titanium dibromide (space group Fm$\bar{3}$m) by DFT-r2SCAN → crystal density 4.606 g/cm³, mean nearest-neighbour (NN) spacing 2.897 angstrom, a 6.690 angstrom, mean distance d$_{avg}$ of the 4 nearest atoms from the Br site 2.897 angstrom; vs measured: TiBr2 (CdI2 type, P-3m1): density = 4.66 g/cm³ (X-ray diffraction)
hcp titanium by DFT-PBEsol → crystal density 4.778 g/cm³, mean nearest-neighbour (NN) spacing 2.836 angstrom, a 2.896 angstrom, cell length c 4.582 angstrom, mean distance d$_{avg}$ of the 12 nearest atoms from the Ti site 2.866 angstrom; vs measured: density = 4.506 g/cm³ (hcp, 298 K), a = 2.95, c = 4.72 Å
ordered CdSe$_{0.5}$Te$_{0.5}$ (space group R3m) by DFT-PBE → crystal density 5.485 g/cm³, mean nearest-neighbour (NN) spacing 2.723 angstrom, a 4.520 angstrom, cell length c 22.14 angstrom, mean distance d$_{avg}$ of the 4 nearest atoms from the Cd site 2.770 angstrom
CaBi$_{2}$Pb (space group P4/mmm) by DFT-PBEsol → crystal density 9.363 g/cm³, mean nearest-neighbour (NN) spacing 3.431 angstrom, a 5.022 angstrom, cell length c 4.677 angstrom, mean distance d$_{avg}$ of the 12 nearest atoms from the Ca site 3.471 angstrom
CrVP$_{2}$ (space group Imm2) by DFT-PBE → crystal density 5.321 g/cm³, mean nearest-neighbour (NN) spacing 2.356 angstrom, a 3.081 angstrom, b-axis lattice constant 3.148 angstrom, cell length c 10.61 angstrom, mean distance d$_{avg}$ of the 6 nearest atoms from the Cr site 2.353 angstrom
PtNi$_{2}$Si$_{6}$ (space group P$\bar{3}$m1) by DFT-PBE → crystal density 6.098 g/cm³, mean nearest-neighbour (NN) spacing 2.368 angstrom, a 3.939 angstrom, cell length c 9.746 angstrom, mean distance d$_{avg}$ of the 8 nearest atoms from the Pt site 2.494 angstrom
ordered ZnSe$_{0.75}$S$_{0.25}$ (space group P$\bar{4}$3m) by DFT-PBEsol → crystal density 5.113 g/cm³, mean nearest-neighbour (NN) spacing 2.377 angstrom, a 5.564 angstrom, mean distance d$_{avg}$ of the 4 nearest atoms from the Zn site 2.410 angstrom
BaTiS2H2 (space group Pmm2) by DFT-PBE → crystal density 4.506 g/cm³, mean nearest-neighbour (NN) spacing 2.189 angstrom, a 3.609 angstrom, b-axis lattice constant 3.680 angstrom, cell length c 6.974 angstrom, average first-shell bond length around the S site 2.690 angstrom
Se (space group Pmma) by DFT-PBEsol → crystal density 6.008 g/cm³, mean nearest-neighbour (NN) spacing 2.662 angstrom, a 7.866 angstrom, b-axis lattice constant 2.782 angstrom, cell length c 3.990 angstrom, mean distance d$_{avg}$ of the 6 nearest atoms from the Se site 2.797 angstrom; vs measured: Se (γ, hexagonal, P3121): density = 4808 kg/m³
Mo6NiRh (space group Pm-3), +2% biaxial strain in the (110) plane by DFT-PBE → crystal density 9.978 g/cm³, mean nearest-neighbour (NN) spacing 2.527 angstrom, shortest Ni–X distance (X in the first shell) 2.743 angstrom, longest Ni–X distance (X = first-shell neighbor) 2.797 angstrom, lattice strain Δd/d$_{0}$ of the (110) planes -1.910 %
YBi$_{2}$O$_{4}$Br (space group P4/mmm) by DFT-PBE → crystal density 7.541 g/cm³, mean nearest-neighbour (NN) spacing 2.431 angstrom, a 3.913 angstrom, cell length c 9.356 angstrom, mean distance d$_{avg}$ of the 8 nearest atoms from the Y site 2.396 angstrom; vs measured: a = 3.868, c = 9.144 Å (diffraction)
MnCoSn (space group P6$_{3}$/mmc) by DFT-PBEsol → crystal density 9.189 g/cm³, mean nearest-neighbour (NN) spacing 2.530 angstrom, a 4.299 angstrom, cell length c 5.251 angstrom, mean distance d$_{avg}$ of the 11 nearest atoms from the Co site 2.686 angstrom; vs measured: density = 9.17 g/cm³ (Ni2In type, 295 K, X-ray density, X-ray powder diffraction), a = 4.258, c = 5.36 Å (Ni2In type, 295 K, X-ray powder diffraction)
Mo2S3Te (space group P3m1) by PBE+D3(BJ) → crystal density 6.132 g/cm³, mean nearest-neighbour (NN) spacing 2.458 angstrom, a 3.230 angstrom, cell length c 12.46 angstrom, mean distance d$_{avg}$ of the 6 nearest atoms from the Mo site 2.484 angstrom
CoTi$_{2}$P$_{2}$Cl$_{2}$ (space group Cm) by DFT-PBEsol → crystal density 4.027 g/cm³, mean nearest-neighbour (NN) spacing 2.278 angstrom, a 12.73 angstrom, b-axis lattice constant 3.247 angstrom, cell length c 5.798 angstrom, conventional unit-cell parameter β 98.34 degrees
Sr2HfTiO6 (space group P4/mmm) by DFT-r2SCAN → crystal density 6.375 g/cm³, mean nearest-neighbour (NN) spacing 2.138 angstrom, a 4.027 angstrom, cell length c 7.991 angstrom, mean distance d$_{avg}$ of the 6 nearest atoms from the Hf site 2.034 angstrom
C11b Ti$_{2}$Pd by rev-vdW-DF2 → crystal density 7.077 g/cm³, mean nearest-neighbour (NN) spacing 2.728 angstrom, a 3.098 angstrom, cell length c 9.884 angstrom, mean distance d$_{avg}$ of the 4 nearest atoms from the Ti site 2.728 angstrom; vs measured: a = 3.09, c = 10.04 Å (C11b)
barium stannate (space group Pm$\bar{3}$m), at 8 GPa by DFT-PBEsol → crystal density 7.488 g/cm³, mean nearest-neighbour (NN) spacing 2.204 angstrom, mean distance d$_{avg}$ of the 6 nearest atoms from the Sn site 2.035 angstrom; vs measured: BaSnO3 (Pm-3m) at ambient pressure: density = 7.24 g/cm³
pyrite-type TiO2 (space group Pa-3) by DFT-PBEsol → crystal density 4.654 g/cm³, mean nearest-neighbour (NN) spacing 1.980 angstrom, a 4.849 angstrom, mean distance d$_{avg}$ of the 6 nearest atoms from the Ti site 1.980 angstrom; vs measured: TiO2 (rutile, P42/mnm): density = 4.23 g/cm³ (natural mineral)
TiAg3Al8 (space group C222) by DFT-PBEsol → crystal density 4.639 g/cm³, mean nearest-neighbour (NN) spacing 2.695 angstrom, a 5.345 angstrom, b-axis lattice constant 9.166 angstrom, cell length c 8.581 angstrom, mean distance d$_{avg}$ of the 10 nearest atoms from the Ag site 2.723 angstrom
Zr$_{2}$Si$_{4}$C$_{3}$Ge$_{3}$ (space group P3m1) by rev-vdW-DF2 → crystal density 4.616 g/cm³, mean nearest-neighbour (NN) spacing 2.116 angstrom, a 3.365 angstrom, cell length c 20.12 angstrom, average first-shell bond length around the Zr site 2.103 angstrom
α-cesium lead bromide, under uniaxial strain of -1% in the [110] direction by DFT-PBEsol → crystal density 4.743 g/cm³, mean nearest-neighbour (NN) spacing 3.174 angstrom, shortest Br–X distance (X in the first shell) 2.937 angstrom, longest Br–X distance (X = first-shell neighbor) 2.942 angstrom, average transverse strain 0.390 %; vs measured: unstrained CsPbBr3 (orthorhombic, Pnma): density = 4.87 g/cm³ (300 K)
B6NP2As3 (space group P3m1) by DFT-PBEsol → crystal density 4.326 g/cm³, mean nearest-neighbour (NN) spacing 1.907 angstrom, a 3.199 angstrom, cell length c 15.83 angstrom, average first-shell bond length around the B site 1.960 angstrom
Cr$_{2}$CoTl (space group Fm$\bar{3}$m) by DFT-PBE → crystal density 9.574 g/cm³, mean nearest-neighbour (NN) spacing 2.745 angstrom, a 6.340 angstrom, mean distance d$_{avg}$ of the 8 nearest atoms from the Tl site 2.745 angstrom
bcc Fe (space group Im-3m) by DFT-PBE → crystal density 8.091 g/cm³, mean nearest-neighbour (NN) spacing 2.460 angstrom, a 2.841 angstrom, mean distance d$_{avg}$ of the 8 nearest atoms from the Fe site 2.460 angstrom; vs measured: density = 7870 kg/m³, or 7.87 g/cm³ (at STP), a = 2.94 Å (δ, bcc, phase stable above 1400 C)
cubic CsPbCl3 (space group Pm-3m) by DFT-PBE → crystal density 3.917 g/cm³, mean nearest-neighbour (NN) spacing 3.109 angstrom, a 5.741 angstrom, mean distance d$_{avg}$ of the 2 nearest atoms from the Cl site 2.871 angstrom; vs measured: density = 4.168 g/cm³ (cubic perovskite, 323 K, X-ray density), a = 5.605 Å (cubic)
NaNbN$_{2}$ (space group R$\bar{3}$m) by DFT-PBEsol → crystal density 5.077 g/cm³, mean nearest-neighbour (NN) spacing 2.197 angstrom, a 3.107 angstrom, cell length c 16.89 angstrom, mean distance d$_{avg}$ of the 6 nearest atoms from the Nb site 2.099 angstrom; vs measured: a = 3.144, c = 16.942 Å (single crystal, single-crystal diffraction)
GeBiSbS$_{4}$ (space group R3m) by rVV10 → crystal density 5.078 g/cm³, mean nearest-neighbour (NN) spacing 2.721 angstrom, a 3.972 angstrom, cell length c 38.16 angstrom, average first-shell bond length around the S site 2.866 angstrom
MoNbS$_{2}$Se$_{2}$ (space group P$\bar{6}$m2) by PBE+D3(BJ) → crystal density 5.958 g/cm³, mean nearest-neighbour (NN) spacing 2.498 angstrom, a 3.275 angstrom, cell length c 12.33 angstrom, mean distance d$_{avg}$ of the 6 nearest atoms from the Nb site 2.566 angstrom
TiWCu$_{4}$ (space group F$\bar{4}$3m) by DFT-PBE → crystal density 10.08 g/cm³, mean nearest-neighbour (NN) spacing 2.557 angstrom, a 6.841 angstrom, mean distance d$_{avg}$ of the 6 nearest atoms from the Cu site 2.419 angstrom
Na$_{4}$FeO$_{3}$ (space group Cc), spins antiparallel between neighbouring (001) planes by DFT-r2SCAN → crystal density 2.783 g/cm³, mean nearest-neighbour (NN) spacing 2.073 angstrom; vs measured: Na4FeO3 (Cc): density = 2.75 g/cm³ (single crystal)
SnZr$_{2}$WS$_{8}$ (space group P3m1) by rev-vdW-DF2 → crystal density 4.830 g/cm³, mean nearest-neighbour (NN) spacing 2.535 angstrom, a 3.563 angstrom, cell length c 23.19 angstrom, mean distance d$_{avg}$ of the 6 nearest atoms from the W site 2.482 angstrom
PtLiSi (space group F$\bar{4}$3m), +1% biaxial strain parallel to (001) by DFT-PBEsol → crystal density 8.336 g/cm³, mean nearest-neighbour (NN) spacing 2.460 angstrom, shortest Si–X distance (X in the first shell) 2.460 angstrom, longest Si–X distance (X = first-shell neighbor) 2.460 angstrom, lattice strain Δd/d$_{0}$ of the (001) planes -1.419 %